Computed values

According to r²SCAN, the Na3As-type Na₃Sb (0001) surface (9.5-Å-thick slab) has an electron affinity of 1.84 eV. Experiment gives Na3Sb (hexagonal, P63/mmc) an electron affinity of 2.5 eV (n-type).
At the PBEsol level, the (010) surface of Sc3AlN4 (C2/m) (6.2 Å film) (remark: doubtful: the cells may differ in a second way, such as a distortion that only some of them made, so their differences needn't come from the stated change) shows a surface energy γ of 2.63 J/m2.
At the r²SCAN level, a substitutional Ga impurity at the Sn site in CdSnAs₂ (R3̄m) (sublattice concentration 1/7) (remark: doubtful: it includes the strain energy of another functional's geometry) shows a substitution energy of 0.25 eV.
At the r²SCAN level, a film, in (100) orientation, of RuCoGeSi (≈14-Å-thick layer with the outermost Ge substituted by Sn, indices in the ordered crystal's lattice basis) shows a magnetization M of 0.17 Bohr magnetons per atom.
According to rev-vdW-DF2, WMoTe₄ (Pmmn) has a calculated band gap of 0.72 eV.
According to MACE-MPA-0 (machine-learned potential), a neutral missing Zn atom (site 2 of 2) in CdZn₃S₂Se₂ (Cmm2) (32-atom cell, chemical potentials of the pure elements) has a ΔEf of 2.41 eV.
According to LDA, a substitutional Ag impurity at the Ni site (site 4 of 6) in Ni₈GeSi₇ (Cm) (6.25% Ag doping) has a density of states N(E) averaged over approximately EF ± 0.4 eV of 0.313 states/eV per atom.
According to PBE, V₂TaNbO₈ (C222) (remark: doubtful) has a density of states N(E) averaged over approximately EF ± 0.4 eV of 0.485 states/eV per atom and a spin polarization ratio near the Fermi energy of 89.58 %.
According to PET-OMat-S (machine-learned potential), a substitutional Sn impurity at the Ga site in GaP (P3m1) (doped at 1 in 18, biaxially strained by +0.75% in the (0001) plane) has a substitution energy of 1.07 eV.
According to revPBE, the RhCo (112̄0) surface (P6̄m2) (5.3-Å-thick slab) (remark: doubtful: it includes the strain energy of another functional's geometry) has a surface energy γ of 2.35 J/m2.
At the WC level, the AgCuZn₂ (110) surface (P4/mmm) (6.4-Å-thick slab) shows a workfunction of 4.44 eV.
At the PBEsol level, the HfTaNbC₃ (010) surface (Imm2) (9.0-Å-thick slab) shows a workfunction of 3.53 eV.
At the PBEsol level, TiP-type HfAs shows a lattice constant a of 3.757 angstrom, a lattice constant c of 12.66 angstrom, a density ρ of 10.88 g/cc, an average nearest-neighbor distance ⟨dNN⟩ of 2.656 angstrom and a shortest interatomic distance of 2.625 angstrom. When HfAs (P63/mmc) is measured, a = 3.765, c = 12.672 Å (powder X-ray diffraction).
At the LDA level, the RhSi (010) surface (P2₁/c) (6.9-Å-thick slab) shows a workfunction of 4.87 eV.
At the PBEsol level, a substitutional Ga impurity at the In site in a sheet of InSe (sublattice concentration 1/16) shows an E_vac − E_VBM of 5.43 eV.
According to PBE+U, the Sr₂ZrTiO₆ (100) surface (I4/m) (8.4-Å-thick slab) (remark: doubtful: it includes the strain energy of another functional's geometry) has a surface energy γ of 1.00 J/m2.
According to rev-vdW-DF2, a 2D form of Sn₂GeSe₆ (C2/m) (2L) has an electron affinity of 5.77 eV.
At the HSE06@PBE level, the (11-20) surface of CuPt-ordered Ga2PAs (R3m) (7.8 Å film) shows a calculated minimum vertical band gap of 2.301 eV. Experiment gives GaP0.5As0.5 (alloy, F-43m) a smallest direct gap of 2.04 eV (polycrystal, 1e+17 carriers per cm³, 300 K, electroreflectance).
At the rVV10 level, the RbLaS₂ (112̄0) surface (R3̄m) (8.5-Å-thick slab) shows a calculated band gap of 2.47 eV. When RbLaS2 (R-3m) is measured, the band gap is 3.84 eV (doped, band edge in photoluminescence excitation).
According to PBE, the monoclinic HfO₂ (010) surface (P2₁/c) (5.2-Å-thick slab) has a surface energy γ of 2.39 J/m2.
According to PET-OMat-S (machine-learned potential), the β-Sn (100) surface (I4₁/amd) (8.7-Å-thick slab) has a surface energy γ of 0.36 J/m2. Experimentally, Sn (I41/amd) has a mean surface energy of 0.685 J/m² (in Sn vapour, wire stretching).
According to rSCAN, a film, in (0001) orientation, of SiO₂ (thickness ≈ 7 Å, Se substituted for the outermost O) has an E_vac − E_VBM of 6.80 eV.
According to r²SCAN, Sr₄AlGa₃Si₄H₄ (P3m1) has a hole effective mass mh* harmonically averaged over directions of 0.786 m₀ and an energy relative to the composition-weighted average of SrAlSiH and SrGaSiH in their P3m1 forms of 1.569 meV atom⁻¹.
At the PBE level, a substitutional Hf impurity at the Ta site in TaNbN₂ (Imm2) (sublattice concentration 1/9) shows a lattice constant a of 2.914 angstrom, a b of 2.916 angstrom, a lattice constant c of 10.35 angstrom, a mean distance between the dopant and its 6 nearest neighbours of 2.261 angstrom and a volume change per atom of 0.418 %.
At the r²SCAN level, Hf₂MoWO₁₀ (Pm) shows a highest zone-center phonon frequency of the computed cell of 1036 cm-1.
At the PET-OMat-S (machine-learned potential) level, BeGePAs (R3m) shows a formation energy per atom of -0.15 eV per atom.
According to PBEsol, a neutral missing Si atom in β-Si₃N₄ (supercell size: 28 atoms) has an average outward displacement of the defect's nearest neighbors of 0.106 angstrom and a maximum host-atom displacement of 0.156 angstrom.
According to PBE, the rhombohedral GeTe (112̄0) surface (16.9-Å-thick slab) has a surface energy γ of 0.25 J/m2.
According to PBEsol, Sn substituting for As (next to 3 B and 1 Ga) in InGaBAs3 (P3m1) (1 in 12) (remark: doubtful: it includes the strain energy of another functional's geometry) has a substitution energy of -0.07 eV.
According to PBE, Y₂ScAlO₆ (R3̄) has a one-third of the trace of the high-frequency dielectric tensor of 4.445, an isotropically averaged refractive index n(λ → ∞) of 2.108 and a linear birefringence (e-ray index minus o-ray index) of -0.132.
According to r²SCAN, a neutral missing Mg atom (next to 12 Cu and 4 Mg) in Mg₃CdCu₈ (P4̄m2) (supercell size: 24 atoms) has an average outward displacement of the defect's nearest neighbors of -0.021 angstrom and a maximum host-atom displacement of 0.227 angstrom.
At the LDA level, the (101̄0) surface plane of sudburyite (PdSb) (P6₃/mmc) (10.6-Å-thick slab) shows an average nearest-neighbor distance ⟨dNN⟩ of 2.665 angstrom, a slab thickness between the outermost nuclei of 8.997 angstrom and a shortest interatomic distance of 2.649 angstrom.